Calculated properties

## magnesium tin zinc selenide (MgSn2ZnSe4) [P-42m]
HSE results
theoretical smallest direct gap: 1.216 eV
hole mass (harmonic mean over directions): 0.435 m_e

## Al3Ga4P3Sb4 [R3m]
HSE results
energy of formation: -0.3 eV per atom

## Ir3Ru3Ti3CdMg2 [Imm2]
MACE-MPA-0 (machine-learned potential) results
volume: 15 Å³ per atom

## TiSi4C5 [I-4], +3.6% biaxial strain parallel to (001), zero out-of-plane strain
r2SCANh results
theoretical band gap: 2.8 eV

## AgBSe2 [C2/c]
r²SCAN results
volume: 22 Å³ per atom

## ordered AlAs0.5Sb0.5 [P3m1], -2.4% equibiaxial strain in (10-10)
GGA-PBEsol results
volume: 25 Å³ per atom

## Ag2AuTlTiTe4 [P-42m]
TPSS results
energy of formation: -0.2 eV per atom

## zirconium platinum palladium silicide (Zr2PtPdSi2) [P-6m2]
PET-OMAD-S (machine-learned potential) results
volume: 17 Å³ per atom

## L12 TiPt3 [Pm-3m], +2% uniaxial strain along [111], other dimensions held
MGGAC results
theoretical band gap: 0.0 eV

## yttrium indium tin carbide (Y6InSnC2) [Fm-3m]
LDA results
remark: without LO-TO splitting
top optical phonon: 500 cm⁻¹

## scheelite-type MoBaO4, +1.5% biaxial strain parallel to (001), zero out-of-plane strain
r²SCAN results
mean distance to the nearest neighbour: 1.941 Å
shortest distance from Mo to its first shell of neighbours: 1.775 Å
longest distance from Mo to its first shell of neighbours: 1.775 Å

## cubic FeBaO3 [Pm-3m]
LDA results
net moment: 0.7 μB per atom
experiment: saturation moment per atom 0.7 μB (cubic perovskite, powder, in a saturating field, magnetisation)

## CdPbSTe [Cm]
GGA-PBEsol results
remark: without LO-TO splitting
top optical phonon: 217 cm⁻¹

## PbCs2Cl5Br [I4mm]
rMGGAC results
mean electron mass: 0.58 electron masses

## PdAu2Zn2 [R-3m]
SevenNet-0 (machine-learned potential) results
remark: without LO-TO splitting
top optical phonon: 146 cm⁻¹

## ordered In0.5Ga0.5As [Cm]
r²SCAN results
volume: 26 Å³ per atom

## LuNi2P2 [P-3m1]
GGA-PBEsol results
volume: 15 Å³ per atom

## V6CN5 [P-3m1]
GGA-PBEsol results
remark: without LO-TO splitting
top optical phonon: 713 cm⁻¹

## rubidium lithium mercury fluoride (RbLiHgF6) [P312]
HSE results
volume: 18 Å³ per atom

## lanthanum lutetium niobium sulfide (LaLuNb2S8) [I-4]
r²SCAN results
energy of formation: -1.5 eV per atom

## Zr3Ti3Sn2P [P-62m], on the lattice of Zr3Ti3Ge2P
HSE results
theoretical band gap: 0.0 eV

## MgHfO3 [R-3]
GGA-PBEsol results
remark: doubtful
hole mass (harmonic mean over directions): 2.104 m_e

## MgPd3Au2 intermetallic [P-3m1]
PET-OMat-S (machine-learned potential) results
energy of formation: -0.4 eV per atom

## bismuth gallium oxide (BiGaO3) [Cm]
GGA-PBEsol results
lowest optical phonon at the zone centre (negative if imaginary): 73.22 cm⁻¹
mean electronic relative permittivity: 5.697
long-wavelength refractive index (mean over directions): 2.387